HSE06 run on Ca2Tl2S2BrCl (space group Pm) finished: theoretical band gap = 3.2 eV
HSE06+D3 run on Hf4TiSSe9 (space group Cm), sheet, 1 layer finished: mean distance to the nearest neighbour = 2.598 Å, height between the outermost atoms = 3.239 Å, lattice constant a = 3.698 Å, lattice constant b = 31.92 Å
r2SCAN run on Hf3Zr4TaN8 (space group R-3m), Ti_Zr (site 1 of 2), on 1 of 8 sublattice sites finished: density of states within about 0.4 eV of the Fermi level = 0.336 states/eV per atom
r²SCAN+D3(BJ) run on ZnP2O4H4 (space group Pmma), V_H (q = 0) (site 1 of 2), calculated in a cell of 44 atoms finished: theoretical widest gap near the Fermi level = 2.036 eV, theoretical gap between filled and empty levels = 2.036 eV
MACE-MPA-0 (machine-learned potential) run on NbW5Mo4 (space group P4/mmm) finished: volume = 16 Å³ per atom
r²SCAN+D3(BJ) run on (100)-oriented GaAl2N3 surface (space group I-4m2), 7.8-Å-thick slab finished: electron affinity = 3.2 eV
HSE06 run on K3Ba6Bi2SbO3 (space group C2/m) finished: theoretical band gap = 0.7 eV
PET-MAD-S 1.6 (machine-learned potential) run on vanadium (V) (space group Fd-3m) finished: volume = 14 Å³ per atom [experiment: V (Im-3m): volume = 13.86 Å³/atom (diffraction)]
r2SCAN run on FeAl3Si2 (space group Pbcn), Ga substituting for Al (10-fold site), 1 in 12 finished: density of states within about 0.4 eV of the Fermi level = 0.248 states/eV per atom
PBEsol run on Zr2IrZn (space group P21/m), (010) surface, 4.3 Å film finished: surface energy = 1.9 J/m²
optPBE-vdW run on (11-20)-oriented Mn3Fe3Co surface (space group R3m), 6.1-Å-thick slab (remark: not the ground state; doubtful) finished: net moment = 1.2 μB per atom
PBEsol run on Pb8Sn2Se5Te5 (space group P1), Sb substituting for Te (site 2 of 5), 1 in 10 (remark: doubtful) finished: substitution energy = 1.2 eV
LDA run on SrScCuTe3 (space group Cmcm), V_Cu (q = 0), calculated in a cell of 36 atoms finished: theoretical widest gap near the Fermi level = 0.237 eV, theoretical gap between filled and empty levels = 0.000 eV
r²SCAN+rVV10 run on (100)-oriented Hf2CoSn surface (space group P2_1/m), 10.9-Å-thick slab finished: density of states within about 0.2 eV of the Fermi level = 0.695 states/eV per atom
PBEsol run on Sc6InS4 (space group P21/m), neutral Sc vacancy (3-fold site), 44-atom cell finished: density of states within about 0.4 eV of the Fermi level = 0.557 states/eV per atom
r2SCAN run on AuCu4Zn4 (space group I4/mmm), Hg substituting for Zn, 1 in 12 finished: substitution energy = 0.9 eV
HSE06 run on (11-20)-oriented CdGaAsS surface (space group R3m), 8.1-Å-thick slab finished: mean distance to the nearest neighbour = 2.391 Å, distance between the film's outermost nuclei = 6.583 Å, shortest distance between two atoms = 2.261 Å
HSEsol run on Ca2Ga3Al (space group Cm) finished: theoretical band gap = 0.0 eV
vdW-DF-cx run on MoCoNi (space group P3m1), (11-20) surface, 6.5 Å film finished: density of states within about 0.2 eV of the Fermi level = 1.397 states/eV per atom, spin polarisation near the Fermi level = -11.00 %, largest spin moment on one atom = 1.112 μB
HSE12s run on RbHS (space group R3m), (11-20) surface, 12.9 Å film finished: theoretical band gap = 3.9 eV
HSE06 run on (110)-oriented Hf2CrIn surface (space group P4/mmm), 9.2-Å-thick slab (remark: doubtful: the cells may be in different spin or electronic states, so their differences needn't come from the stated change) finished: work function = 4.5 eV
PBEsol run on (11-20)-oriented K4ZnSb2 surface (space group R-3m), 14.8-Å-thick slab finished: surface energy = 0.3 J/m²
PBEsol run on CoPt4Ni (space group P4/mmm) finished: elastic constant C13 = 207.7 GPa, elastic constant C33 = 345.0 GPa, elastic constant C44 = 127.8 GPa, largest spin moment on one atom = 1.997 μB, Poisson's ratio (Hill average) = 0.319, longitudinal speed of sound in a polycrystal = 4.737 km/s
r2SCAN run on HfTiNi2SiGe (space group Cm) finished: theoretical band gap = 0.8 eV